First-principles data

VAu<sub>4</sub> intermetallic [I4/m] | PET-OMat-S (machine-learned potential) | mean atomic volume 17 Å^3/atom
cadmoselite (cadmium selenide), (10-10)-oriented surface, 3.7 Å film | DFT (PBE) | VBM depth below vacuum 5.5 eV; vs experimental value: CdSe (P63mc): ionisation energy 6.65 eV
CoAl (cobalt aluminide) [R-3m], (10-10)-oriented surface, 4.6 Å film | revPBE (remark: doubtful: it includes the strain energy of another functional's geometry) | surface energy σ 1.6 J m⁻²
PtNiGeSi [Pmc2<sub>1</sub>] | DFT (PBEsol) (remark: without LO-TO splitting) | ω<sub>max</sub>(Γ) 394 cm-1
YNbO<sub>4</sub> (yttrium niobate) [P2/c] | DFT (PBEsol) | shortest interatomic distance 1.857 angstrom
Se<sub>2</sub>SiO<sub>6</sub> [P2<sub>1</sub>/c] | hybrid DFT (HSE06) | computed band-gap energy 5.8 eV
Mg3ZnSnSiO8 [R3m] | r2SCAN+D3(BJ)-ATM | highest phonon frequency at q = 0 for the cell used in the calculation 805.9 cm-1 | enthalpy of mixing ΔH<sub>mix</sub> from the F-43m end members Mg<sub>4</sub>SnSiO<sub>8</sub> and Zn<sub>4</sub>SnSiO<sub>8</sub> -2.445 meV atom⁻¹
Mg<sub>2</sub>Zn<sub>3</sub>S<sub>4</sub>Se [R3m], neutral antisite S on the Se sublattice, 40-atom cell | HSEsol | computed max. energy gap near E<sub>F</sub> 3.019 eV | computed occupied-unoccupied gap 3.019 eV
indium gallium aluminum oxide InGa<sub>2</sub>AlO<sub>6</sub> [R3], Pb-for-In substitution, 1 in 4 | DFT (LDA) (remark: doubtful: it includes the strain energy of another functional's geometry) | substitutional energy 2.7 eV
Li<sub>3</sub>N (lithium nitride) [P6/mmm], (10-10)-oriented surface, 9.4 Å film | HSE06@PBE | VBM depth below vacuum 3.7 eV
tantalum tungsten molybdenum nitride TaWMoN<sub>3</sub> [P3m1], neutral C at an interstitial site, 24-atom cell | DFT (PBEsol) | largest displacement of a host atom 0.537 angstrom
Mn2CoNi [P4/mmm], (110) surface, 6.1 Å film | PW91 | work function Φ 4.4 eV
zirconium tin sulfide ZrSnS<sub>4</sub> [P2/m] | PBE+D3(BJ) | lattice constant a 5.721 angstrom | b lattice parameter 3.642 angstrom | c-axis length 6.411 angstrom | calculated density 4.206 g/cc | average nearest-neighbour interatomic distance 2.557 angstrom | β (conventional cell) 91.96 deg
CsNiCl<sub>3</sub> (cesium nickel chloride) [P6<sub>3</sub>/mmc] | DFT (PBE) | net magnetic moment μ 0.4 Bohr magnetons per atom
beta-copper(I) iodide [P6<sub>3</sub>mc], (10-10)-oriented surface, 10.9 Å film | DFT (PBEsol) | computed direct band gap 1.512 eV; vs experimental value: bulk CuI (zincblende, F-43m): band gap 3.1 eV
B4Ge [Cm] | MACE-MPA-0 (machine-learned potential) | bulk modulus B 148 GPa
TiAsCl [P3m1] | PET-MAD-S 1.6+D3(BJ) (machine-learned potential) | lowest zone-center optical phonon frequency (negative if imaginary) 166.1 cm-1
rock-salt ZrC [Fm-3m], O substituting for C, 1 in 16 | DFT (PBE) | lattice constant a 4.704 angstrom | average nearest-neighbor distance at the 6-coordinate dopant site 2.396 angstrom | change in average atomic volume -0.331 %
magnesium cadmium zinc sulfide MgCd<sub>2</sub>ZnS<sub>4</sub> [P3m1], (11-20)-oriented surface, 10.0 Å film | DFT (PBEsol) | electron affinity χ 4.0 eV
Nb<sub>2</sub>CS<sub>2</sub> [R-3m], nanosheet, 2 layers | PBE+D3(BJ) | average nearest-neighbour interatomic distance 2.328 angstrom | thickness d from the bottommost to the topmost atom 14.04 angstrom | average interlayer distance d 8.390 angstrom
SiSe<sub>2</sub> (silicon diselenide) [Ibam] | PBE+D3(BJ) | lattice constant a 5.857 angstrom | b lattice parameter 9.490 angstrom | c-axis length 5.838 angstrom | calculated density 3.808 g/cc | average nearest-neighbour interatomic distance 2.295 angstrom | mean nearest-neighbour (NN) distance of silicon for a coordination number of 4 2.295 angstrom; vs experimental value: a = 5.998 Å (structure determination, on the paper's own axes), density 3.65 g/cm³
wurtzite cadmium telluride [P6<sub>3</sub>mc] | PBEsol+D3(BJ) | mean atomic volume 34 Å^3/atom; vs experimental value: CdTe (F-43m): volume 34.01 Å³/atom (diffraction)
HfMoN2 [P-6m2], (11-20) surface, 3.6 Å film | PW91 (remark: doubtful: it includes the strain energy of another functional's geometry) | surface energy σ 1.4 J m⁻²
FeNi intermetallic [Pm-3m] | DFT (LDA) | mean atomic volume 11 Å^3/atom; vs experimental value: FeNi (P4/mmm): volume 11.49 Å³/atom (diffraction)
In<sub>3</sub>PAsSb, slab cut parallel to the (100) plane, about 9 Å thick ({100} on the underlying tetragonal axes), with Bi for the outermost As | revPBE | computed band-gap energy 0.3 eV
gallium indium arsenide Ga<sub>2</sub>In<sub>3</sub>As<sub>5</sub> [R3m], (11-20)-oriented surface, 4.2 Å film | HSE06+D4 | electron affinity χ 3.4 eV
Cd<sub>2</sub>SeTe [R3m], (11-20)-oriented surface, 11.1 Å film | DFT (PBEsol) | surface energy σ 0.3 J m⁻²
NbSn2 [Fddd] | DFT (PBEsol) | E<sub>f</sub> -0.2 eV per atom
Pt<sub>3</sub>Au intermetallic [Pm-3m] | DFT (r2SCAN) | bulk modulus B 240 GPa
Li<sub>2</sub>CS<sub>2</sub>O [Cc] | DFT (r2SCAN) (remark: doubtful: it includes the strain energy of another functional's geometry) | enthalpy of mixing ΔH<sub>mix</sub> from the C2/c end members Li<sub>2</sub>CO<sub>3</sub> and Li<sub>2</sub>CS<sub>3</sub> 45.02 meV atom⁻¹
Li3NbTe4 [P-43m] | DFT (PBE) | highest phonon frequency at q = 0 for the cell used in the calculation 361.0 cm-1 | ν<sub>H</sub> 0.265
GeSiO<sub>4</sub> [P-42<sub>1</sub>m], (001)-oriented surface, 11.2 Å film | DFT (PBEsol) | surface energy σ 2.6 J m⁻²